First-principles data

- β-NaS (P63/mmc), at 4 GPa: DFT-PBE unit-cell parameter a 4.356 Å, cell parameter along the c axis 9.746 Å, ρ 2.283 g/cm^3, average nearest-neighbor distance ⟨dNN⟩ 2.478 Å, distance from sulfur to the closest atom in its first coordination shell 2.158 Å, d_max from S to its first coordination shell 2.158 Å; vs measured: NaS (β, Li2O2 type, P63/mmc) at ambient pressure: density 2.05 g/cm³; NaS (P63/mmc) at ambient pressure: a = 4.494, c = 10.228 Å (X-ray rotation and powder photographs)
- Pt3In3Sn2 (Pmm2), +1% biaxial strain parallel to (100): DFT-PBE (remark: doubtful: the k-mesh, or the interpolation on it, may be too coarse) unit-cell parameter a 3.001 Å, b lattice parameter 8.711 Å, cell parameter along the c axis 7.160 Å, ρ 10.36 g/cm^3, average nearest-neighbor distance ⟨dNN⟩ 2.802 Å, distance from indium to the closest atom in its first coordination shell 2.789 Å
- ScAl3O6 (P-3m1), at 4 GPa: DFT-PBE unit-cell parameter a 3.118 Å, cell parameter along the c axis 11.62 Å, ρ 3.765 g/cm^3, average nearest-neighbor distance ⟨dNN⟩ 1.896 Å, distance from aluminum to the closest atom in its first coordination shell 1.800 Å, d_max from Al to its first coordination shell 2.019 Å
- FeOsBi2I2 (P2/m), -1.5% biaxial strain parallel to (100): DFT-PBEsol unit-cell parameter a 5.893 Å, b lattice parameter 3.738 Å, cell parameter along the c axis 6.386 Å, ρ 10.87 g/cm^3, average nearest-neighbor distance ⟨dNN⟩ 2.580 Å, distance from iron to the closest atom in its first coordination shell 2.522 Å
- MnWF6 (R-3), +1.6% biaxial strain parallel to (0001): DFT-PBE unit-cell parameter a 5.734 Å, cell parameter along the c axis 14.19 Å, ρ 4.350 g/cm^3, average nearest-neighbor distance ⟨dNN⟩ 2.003 Å, distance from fluorine to the closest atom in its first coordination shell 1.987 Å, d_max from F to its first coordination shell 2.120 Å
- Pt3PdGeSi3 (Pm), uniaxial strain ε = +1% along [010]: DFT-r2SCAN unit-cell parameter a 5.641 Å, b lattice parameter 3.631 Å, cell parameter along the c axis 6.019 Å, ρ 11.43 g/cm^3, average nearest-neighbor distance ⟨dNN⟩ 2.432 Å, distance from platinum to the closest atom in its first coordination shell 2.408 Å
- Ba2ZrTiO6 (P4/mmm), at 8 GPa: DFT-PBEsol unit-cell parameter a 4.041 Å, cell parameter along the c axis 8.016 Å, ρ 6.466 g/cm^3, average nearest-neighbor distance ⟨dNN⟩ 2.143 Å, distance from barium to the closest atom in its first coordination shell 2.792 Å, d_max from Ba to its first coordination shell 2.900 Å
- WP (P-6m2), pressurized to 10 GPa: DFT-PBE unit-cell parameter a 3.192 Å, cell parameter along the c axis 3.191 Å, ρ 12.67 g/cm^3, average nearest-neighbor distance ⟨dNN⟩ 2.438 Å, mean distance between the tungsten site and the 6 closest atoms 2.438 Å; vs measured: WP (MnP-type, Pnma) at ambient pressure: density 12.3 g/cm³